A neutral Ba interstitial in Ba3Si4 (P42/mnm) (28-atom cell, Ba-rich) was studied in GGA-PBE (remark: doubtful: it includes the strain energy of another functional's geometry), where its formation enthalpy equals 2.26 eV. trigonal InGaSb2 (#156) was studied in GGA-PBEsol (remark: doubtful: it includes the strain energy of another functional's geometry), where its E_f equals -0.07 eV per atom. Within r²SCAN, a (111)-cut slab of Ru (ruthenium) (approximately 11 Å thick, with Cu on the outermost Ru sites) is found to have a DOS within ~0.2 eV of E_F of 0.881 states/eV per atom. Within GGA-PBEsol, monoclinic Ag2Nb2N3F3 (#5) (remark: doubtful) is found to have a ⟨ε_∞⟩ of 8.819 and a polarization-averaged long-wavelength refractive index of 2.970. N on the S site in tetragonal Mg2SO (#123) (1-in-8 doping, with +0.5% equibiaxial strain parallel to (001)) was studied in GGA-PBEsol (remark: doubtful), where its substitution energy equals 2.05 eV. Within DFT-LDA, trigonal MoAlSi(0001) surface (#153) (film thickness 6.6 Å) is found to have a DOS within ~0.2 eV of E_F of 0.813 states/eV per atom. Within SevenNet-l3i5 (machine-learned potential), a neutral B vacancy (site 2 of 2) in MgScB4 (Pmmm) (24-atom cell, from the pure elements) is found to have a formation enthalpy of 2.08 eV. orthorhombic FeCoPtNi(110) surface (#25) (film thickness 6.3 Å) was studied in PET-OMat-S (machine-learned potential), where its surface energy equals 1.83 J/m^2. The (0001) surface of WRh3 (P63/mmc) (6.6 Å film) was studied in GGA-PBE, where its work function equals 5.20 eV. Within PBE+D3, a sheet of Bi2InSbTe6 (Pm) (2 layers) (remark: doubtful) is found to have a VBM depth below vacuum of 5.13 eV. Within rigid-ion Morse (force field), the (010) surface of Mg3ZnO4 (C2/m) (7.5 Å film) is found to have a surface energy of 2.00 J/m^2. Within HSE06@PBE, zinc-blende AlP (F-43m) is found to have a calculated band-gap energy of 2.35 eV. Measurements on it find a band gap of 2.45 eV (300 K). Within r²SCAN, 3C-SiC (F-43m) is found to have a Hill-averaged shear modulus G_H of 204.5 GPa, a Hill-averaged Young's modulus of 471.8 GPa, an elastic stiffness coefficient c11 of 414.3 GPa, an elastic stiffness coefficient c12 of 133.4 GPa, an elastic stiffness coefficient c44 of 263.1 GPa and a ν (Hill average) of 0.154. Experimentally, it has a shear modulus of 192 GPa (zinc blende (3C, beta), quoted earlier experiment), a Young's modulus of 400 GPa (β, ceramic), a C11 of 390 GPa (cubic), a C12 of 146 GPa (β (zincblende)), a C44 of 251 GPa (3C, Brillouin spectroscopy) and a Poisson's ratio of 0.16 (β, cubic, polycrystal, chemical vapor deposited). orthorhombic FeB2 (iron diboride) (#62) was studied in r²SCAN, where its lattice parameter along the a axis equals 4.792 angstrom, its lattice parameter b equals 4.782 angstrom, its cell length c equals 3.715 angstrom, its volumetric mass density equals 6.043 g/cc, its average nearest-neighbor distance equals 1.828 angstrom and its smallest interatomic separation equals 1.733 angstrom. A sheet of BP (P63/mmc) (5 layers) was studied in rev-vdW-DF2 (remark: doubtful: the gap is so narrow that the bands may be crossed or inverted), where its calculated direct band gap equals 0.030 eV. Experiment gives BP (F-43m) a smallest direct gap of 4.25 eV (film, photo- and electroreflectance). A (11-20)-cut slab of LuLa (approximately 11 Å thick, with Ca on the outermost La sites) was studied in optB88-vdW, where its DOS within ~0.2 eV of E_F equals 1.472 states/eV per atom. Within GGA-PBE, orthorhombic MgScGe2(010) surface (#38) (film thickness 6.1 Å) is found to have a work function of 3.63 eV. tetragonal SnPbSe2 (#123) was studied in r²SCAN, where its calculated band-gap energy equals 0.00 eV. Pt on the Co site (next to 2 Co, 4 Fe and 6 Ni) in orthorhombic Fe2Co3Ni3 (#47) (16.7% Pt doping) was studied in GGA-PBE, where its degree of spin polarisation around E_F equals -44.58 %, its net spin magnetization integrated over the cell equals 22.75 Bohr magnetons and its largest on-site spin moment equals 2.752 Bohr magnetons. F substituting for O (site 6 of 6) in Pb3ZrTi2O9 (P4mm) (1 in 18) was studied in GGA-PBE, where its lattice parameter along the a axis equals 4.014 angstrom, its cell length c equals 12.90 angstrom, its avg. dopant–NN distance equals 2.012 angstrom and its ΔV_atom/V_atom equals -4.143 %. Within MACE-MPA-0 (machine-learned potential), the (100) surface of ZrTiO4 (Pmn21) (7.9 Å film) is found to have a surface energy of 0.49 J/m^2. Sb substituting for Ta in TaWS4 (P-6m2) (1 in 4) was studied in DFT-LDA (remark: doubtful: it includes the strain energy of another functional's geometry), where its substitution energy equals 4.98 eV. cubic BaCaZrTiO6 (#216) was studied in GW (G0W0 from PBE), where its calculated band-gap energy equals 3.87 eV. Within GGA-PBE, Cd substituting for In in ScInSi2O7 (C2) (1 in 4) (remark: doubtful: it includes the strain energy of another functional's geometry) is found to have a substitution energy of 2.63 eV.